Compound, Symmetry, System, measured, Theory, V/N [Å³ per atom]
GdMn4Si2, Pnnm, -, -, PBE+U, 14.0
Hg₆S₂Se₃Te, "P3m1, no. 156", (0001) in-plane biaxial strain of +2%, -, Stillinger-Weber (force field), 28.5
TiSn₂SSe₅, "P3m1, no. 156", +1.5% strain applied along the [11-20] axis, -, DFT (LDA), 22.8
1T-titanium diselenide, -, under an applied pressure of 4 GPa, TiSe2 (P-3m1) at ambient pressure: volume = 21.80 Å³/atom (diffraction), vdW-DF-C09, 19.6
LiBi₂, "Cmcm, no. 63", -, -, DFT-PBE, 28.2
Li8TiO6, R-3, at 9 GPa, -, PET-MAD-S 1.6 (machine-learned potential), 7.6
ordered Ta₀.₂₅Nb₀.₇₅S₁.₇₅Te₀.₂₅, "Cm, no. 8", -, -, vdW-DF-cx, 20.2
zinc phosphide, "Pn-3m, no. 224", -, Zn3P2 (P42/nmc): volume = 18.59 Å³/atom (diffraction), PBE+D3(BJ), 18.0
ordered Ge₀.₅Si₀.₅O₂, "C2, no. 5", -1% strain applied along the [001] axis, -, PET-OMat-S (machine-learned potential), 16.2
Sn2GeSi, R3m, +1.2% uniaxial strain along [11-20], -, GFN1-xTB (tight binding), 27.8
ordered Mg₀.₆Zn₀.₄S, "I4/mmm, no. 139", under an applied pressure of 20 GPa, -, DFT-PBE, 14.6
Ge3Si3N8, P-6, -, -, SevenNet-l3i5 (machine-learned potential), 11.6
rocksalt gallium nitride, "Fm-3m, no. 225", -, GaN (P63mc): volume = 11.52 Å³/atom (diffraction), AM05, 9.4
ordered Ta₀.₅Nb₀.₅As₀.₅P₀.₅, "Imm2, no. 44", -, -, PET-MAD-S 1.6 (machine-learned potential), 16.7
CdInAlO4, Imma, +3% biaxial strain in the (001) plane, -, MACE-MPA-0 (machine-learned potential), 12.8
Zn4GeBr4, P-43m, -, -, PET-OMat-S (machine-learned potential), 28.2